First-principles data

Formula	Symmetry	System	Functional	Remark	Result	experiment
Sc3InN4	P4/mmm	(110) surface, 6.8 Å film	PET-OMat-S (machine-learned potential)	-	surface energy 1.00 J/m²	-
CsTlMg2Cl6	P-6m2	-	DFT (LDA)	doubtful: it includes the strain energy of another functional's geometry	formation energy -1.89 eV per atom	-
TiSiC2	P3m1	(11-20) surface, 4.9 Å film	HSEsol	-	calculated band gap 1.19 eV	-
LiCrSSe	R3m	(11-20) surface, 3.6 Å film	AM05	-	largest spin moment on one atom 2.612 μB	-
ordered AlSe0.5S0.5	Pmn21, no. 31	-	DFT (r2SCAN)	-	calculated smallest direct gap 2.038 eV	-
CdZnSn2O6	R3, no. 146	neutral missing Zn atom, supercell of 40 atoms	DFT (PBEsol)	-	mean outward shift of the defect site's first shell of neighbours 0.113 Å; largest shift of a host atom 0.151 Å	-
MoSeTe	Cm, no. 8	ultrathin sheet, 1 layer thick	r2SCAN+rVV10	-	hole mass (harmonic mean over directions) 0.758 m_e	-
ZrTiSi2	Pmn21	(110) surface, 9.7 Å film	PET-OMAD-S (machine-learned potential)	-	surface energy 2.03 J/m²	-
TeSe11	C2, no. 5	-	r2SCAN+D3(BJ)	-	volume 27.7 Å³ per atom	-
NaLiNb2O6	R3	-	HSE06@PBE	-	calculated widest gap near the Fermi level 6.036 eV; calculated gap between filled and empty levels 6.036 eV	-
Ba3ZrSn2O9	P-3m1, no. 164	neutral missing Sn atom, 45-atom supercell, elemental reference states	DFT (PBEsol)	-	formation energy 11.36 eV	-
ordered SnS1.25Se0.75	R3m, no. 160	-	hybrid DFT (HSE06)	-	calculated band gap 1.34 eV	SnS1.25Se0.75 (alloy, P-3m1): optical gap 1.71 eV (300 K, piezoreflectance)
NiCdSn2	P-3m1	(10-10) surface, 11.0 Å film	vdW-DF2	-	density of states within about 0.2 eV of the Fermi level 0.598 states/eV per atom	-
ordered Si1.5Ge0.5C	Imm2, no. 44	-	SevenNet-l3i5 (machine-learned potential)	-	lowest optical phonon at the zone centre (negative if imaginary) 148.1 cm⁻¹	-
tetragonal tungsten trioxide	P4/ncc, no. 130	Mo on the W site, 1 of 8 replaced	PET-MAD-S 1.6 (machine-learned potential)	doubtful: the cells may differ in a second way, such as a distortion that only some of them made, so their differences needn't come from the stated change	substitution energy 0.92 eV	-
MgZn3S2Se2	Amm2	-	DFT (PBEsol)	-	lattice constant a 3.926 Å; lattice constant b 7.910 Å; lattice constant c 11.13 Å	-
selenium (Se)	Pbam, no. 55	(110) face, film 18.1 angstroms in thickness	r2SCAN+D4	doubtful: it includes the strain energy of another functional's geometry	surface energy -0.01 J/m²	Se (P3121): mean surface energy 0.291 J/m² (sessile drop)
rock-salt hafnium nitride(001)	Fm-3m, no. 225	film 11.2 angstroms in thickness	DFT (PBE)	-	work function 1.96 eV	HfN (Fm-3m): work function 3.7 eV
gold (Au)	-	slab model of the (111) surface, about 12 Å thick, with palladium in place of the outermost gold	DFT (PBEsol)	-	work function 5.33 eV	-
GaAlNAs(11-20)	R3m, no. 160	film 3.5 angstroms in thickness	DFT (PBEsol)	-	electron affinity 3.26 eV	-
InGaAl2N4	P-42m, no. 111	Hg on the Al site, 1 of 8 replaced	DFT (LDA)	doubtful: the moment doesn't fit the electron count, so bands are partly filled on this k-mesh	net spin moment of the cell 0.765 μB; largest spin moment on one atom 0.117 μB	-
2H-cadmium iodide	P-3m1, no. 164	ultrathin sheet, N = 4 layers	PET-OMAD-S+D3(BJ) (machine-learned potential)	-	cleavage energy 0.38 J/m²	-
In2Ga2AlP5	Imm2, no. 44	-	optB88-vdW	doubtful: it includes the strain energy of another functional's geometry	formation energy -0.36 eV per atom	-
Mn2CdSi(110)	P4/mmm, no. 123	film 3.9 angstroms in thickness	DFT (LDA)	-	work function 4.44 eV	-